First-principles data

TaNbW2O8 [Cmmm] by PBE (remark: doubtful: it includes the strain energy of another functional's geometry) → ΔE$_f$ -2.19 eV atom⁻¹
NaAgCl$_2$ [P4/mmm, No. 123] by PBEsol → ΔE$_f$ -1.14 eV atom⁻¹
MoWS$_4$ [C2/m, No. 12] by LDA (remark: doubtful: it includes the strain energy of another functional's geometry) → ΔE$_f$ -1.05 eV atom⁻¹
PbSnSe$_2$ [R$\bar{3}$m, No. 166] by PBEsol → ΔE$_f$ -0.48 eV atom⁻¹
MgCdAl$_2$In$_2$S$_8$ [Imm2, No. 44] by PET-OMAD-S (machine-learned potential) → ΔE$_f$ -0.92 eV atom⁻¹
Sn$_2$SiGeO$_8$ [Pmmm, No. 47] by SevenNet-0 (machine-learned potential) → ΔE$_f$ -1.77 eV atom⁻¹
Hf6SrBaO12 [#160] by PBE → ΔE$_f$ -2.75 eV atom⁻¹
Cs$_2$PbSnCl$_6$ [P4/mmm, No. 123] by PBEsol (remark: doubtful: it includes the strain energy of another functional's geometry) → ΔE$_f$ -1.50 eV atom⁻¹
W$_3$Mo$_2$Si$_{10}$ [Fmmm, No. 69] by MACE-MPA-0 (machine-learned potential) → ΔE$_f$ -0.42 eV atom⁻¹
In2AlPAs2 [Cm] by PET-MAD-S 1.6+D3(BJ) (machine-learned potential) → ΔE$_f$ -0.45 eV atom⁻¹
RbKHgO2 [Cmcm] by PBEsol → ΔE$_f$ -1.09 eV atom⁻¹
willemite-II Si$_3$N$_4$ by PBE+D2 (remark: doubtful: it includes the strain energy of another functional's geometry) → ΔE$_f$ -1.13 eV atom⁻¹ [lab value: Si3N4 (P63): formation enthalpy = -828 kJ/mol (powder, 298.15 K, fluorine combustion calorimetry)]
AuInSn [R$\bar{3}$m, No. 166] by SevenNet-l3i5 (machine-learned potential) → ΔE$_f$ -0.19 eV atom⁻¹
Sn$_3$SiGe [Pm, No. 6] by optB88-vdW (remark: doubtful: it includes the strain energy of another functional's geometry) → ΔE$_f$ 0.10 eV atom⁻¹
MgCd2PAs [P3m1] by LDA (remark: doubtful: it includes the strain energy of another functional's geometry) → ΔE$_f$ -0.20 eV atom⁻¹
Zn4TeSSe2 [#8] by PBEsol → ΔE$_f$ -0.61 eV atom⁻¹
rutile GeO2 [P42/mnm] by r2SCAN (remark: doubtful: it includes the strain energy of another functional's geometry) → ΔE$_f$ -1.86 eV atom⁻¹ [lab value: formation enthalpy = -580.2 kJ/mol (crII, 298.15 K)]
HfZrW$_4$ [F$\bar{4}$3m, No. 216] by RPBE (remark: doubtful: it includes the strain energy of another functional's geometry) → ΔE$_f$ -0.16 eV atom⁻¹
SnGeSe$_2$ [Pmc2$_1$, No. 26], sheet, 1 layer by LDA (remark: doubtful: it includes the strain energy of another functional's geometry) → ΔE$_f$ -0.17 eV atom⁻¹
Cs$_2$SnICl$_5$ [I4mm, No. 107] by PBE → ΔE$_f$ -1.46 eV atom⁻¹
CdHgZr$_2$P$_3$Cl$_3$ [Cm, No. 8] by LDA (remark: doubtful: it includes the strain energy of another functional's geometry) → ΔE$_f$ -0.78 eV atom⁻¹
Pb$_3$Zr$_2$TiO$_9$ [Pm, No. 6] by MACE-MPA-0 (machine-learned potential) → ΔE$_f$ -2.54 eV atom⁻¹
orthorhombic NiSi [Pnma, No. 62] by PBE → ΔE$_f$ -0.50 eV atom⁻¹ [lab value: formation enthalpy = -89.9 kJ/mol, or -0.466 eV/atom (298 K)]
HfZrMoW$_3$ [R3m, No. 160] by SevenNet-0 (machine-learned potential) → ΔE$_f$ -0.27 eV atom⁻¹